Calculated properties

formula, symmetry, case, method, remark, result, expt.
tetragonal ordered In0.25Ga0.25Al0.5N, P-42m, +1% biaxial strain in the (001) plane, PBEsol, -, strain energy 1.574 meV/atom; half-trace of the in-plane stress tensor (compression negative) 2.191 GPa, -
B2 iron monoaluminide, -, "+1.6% biaxial strain in the (001) plane, other dimensions held", revPBE, -, net spin moment 0.37 μB/atom, -
monoclinic CsH2SbO4, P2_1, -, PBE, -, total (electronic + ionic) dielectric constant 7.2, -
orthorhombic magnesium cobalt oxide (MgCoO2), Pmn2_1, -, PBEsol, -, atomic volume 11.6 Å³ per atom, -
rhombohedral cesium lutetium chloride (CsLuCl4), R-3m, -, r²SCAN, -, calculated band-gap energy 5.32 eV, -
tetragonal CoNiCu2 intermetallic, P4mm, -2.4% biaxial strain in the (001) plane, LDA, -, atomic volume 10.3 Å³ per atom, -
1T-hafnium(IV) sulfide, P-3m1, -1.5% biaxial strain in the (0001) plane, PET-OMAD-S+D3(BJ) (machine-learned potential), -, atomic volume 19.8 Å³ per atom, -
CsCl-type CuZr, -, -, PBE, -, cell parameter a 3.269 angstrom; D_calc 7.359 g/cm³; nearest-neighbor distance averaged over all atoms 2.831 angstrom, a = 3.262 Å (CsCl type); CuZr (amorphous): density = 7.3 g/cm³ (melt-spun metallic glass ribbon)
tetragonal ordered RbCaAs0.5Sb0.5, P4mm, +1% biaxial strain in the (001) plane, PBEsol, -, atomic volume 37.4 Å³ per atom, -
trigonal ordered Sn0.2Si0.8C, P3m1, -1% uniaxial strain along [1-100], GFN1-xTB (tight binding), -, hole effective mass (harmonic mean over directions) 1.117 mₑ; strain energy 1.264 meV/atom; σ_uniaxial (tensile > 0) -3.490 GPa, -
orthorhombic Ge2N2O, Cmc2_1, -2.4% biaxial strain in the (100) plane, LDA, -, average electron effective mass 0.33 mₑ, -
tetragonal barium zirconium lead oxide (Ba3ZrPb2O9), P4/mmm, -, PBE, doubtful: it includes the strain energy of another functional's geometry, ΔE_f -2.19 eV per atom, -
LaYAl2O6, R32, -1.2% biaxial strain in the (0001) plane, PBE, -, atomic volume 10.6 Å³ per atom, -
trigonal SnSi5C6, P3m1, "-2.4% biaxial strain in the (0001) plane, other dimensions held", PET-OMat-S (machine-learned potential), -, strain energy 21.14 meV/atom; half-trace of the in-plane stress tensor (compression negative) -13.04 GPa, -
trigonal ordered In0.5Al0.5P, P3m1, on the lattice of GaAlP2, PW91, -, calculated band-gap energy 1.36 eV, "In0.5Al0.5P (zincblende random alloy, F-43m): smallest direct gap = 2.6 eV (film, low-temperature optical absorption)"
NbTe2, -, sheet, PBE, -, E_vac − E_F 5.02 eV, -
Ca2WMoO8, C2, -, HSE06@PBE, -, calculated band-gap energy 5.08 eV, -
body-centered tetragonal indium metal, -, -, PBE+D3, -, atomic volume 26.7 Å³ per atom, volume = 26.02 Å³/atom (diffraction)
tetragonal CePdGa6 intermetallic, P4/mmm, -3% biaxial strain in the (100) plane, optB88-vdW, "doubtful: the average over energy may be far from the value at the Fermi level itself, and can even change the other way", density of states N(E) averaged over approximately E_F ± 0.2 eV 0.884 states/eV per atom, -
HfSiC2, R3m, +1.5% uniaxial strain along [1-100], PBEsol, doubtful, average electron effective mass 0.47 mₑ, -
rhombohedral W6Cr7 intermetallic, R-3m, -, MACE-MPA-0 (machine-learned potential), -, atomic volume 13.6 Å³ per atom, -
trigonal ordered Cd0.75Hg0.25S0.25Te0.75, P3m1, -, PET-OMat-S (machine-learned potential), -, Hill shear modulus 13.55 GPa; modulus of elasticity (Hill average) 36.22 GPa; second-order elastic constant C11 55.39 GPa; second-order elastic constant C12 29.99 GPa; second-order elastic constant C13 24.54 GPa; second-order elastic constant C33 63.31 GPa, -
cubic TaRu3 intermetallic, Pm-3m, -, PBE, -, incompressibility 288 GPa, -
trigonal FeCoPd intermetallic, P3m1, -, MACE-MPA-0 (machine-learned potential), -, "second-order elastic constant C44 62.88 GPa; Poisson's ratio (Hill) 0.321; speed of sound (longitudinal, polycrystalline) 5.052 km/s; polycrystalline shear wave velocity 2.592 km/s; Debye temperature from elastic constants 366.8 K", -
BaSrNbTiO6, P4mm, +2.4% biaxial strain in the (001) plane, rSCAN, -, density of states N(E) averaged over approximately E_F ± 0.2 eV 0.220 states/eV per atom, -
tetragonal barium titanium antimonide (BaTiSb2), I4/mmm, -, PBEsol, -, atomic volume 30.6 Å³ per atom, -
tetragonal zirconium orthogermanate, I4_1/a, +2.4% biaxial strain in the (110) plane, PBE, -, calculated band-gap energy 3.62 eV, -
aluminium arsenide, -, +2.25% shear strain between [110] and [001], HSE06@PBE, -, calculated band-gap energy 1.99 eV, unstrained AlAs (F-43m): band gap = 2.2 eV (298 K)
anatase HfO2, I41/amd, -, SevenNet-l3i5 (machine-learned potential), -, minimum optical phonon frequency ω_min at the Γ point (imaginary modes negative) 111.8 cm⁻¹, -
CdZnO2, R3m, -, PBE, without LO-TO splitting, top zone-centre optical mode 513 cm⁻¹, -
rhombohedral CrRuCl3Br3, R3, -, r2SCAN+rVV10, -, density of states N(E) averaged over approximately E_F ± 0.2 eV 0.645 states/eV per atom; spin polarisation in the vicinity of the Fermi level 99.91 %; largest atomic spin magnetic moment 2.964 Bohr magnetons, -
tetragonal TiNbCo6 intermetallic, P4/mmm, -, MACE-MPA-0 (machine-learned potential), -, minimum optical phonon frequency ω_min at the Γ point (imaginary modes negative) 145.0 cm⁻¹, -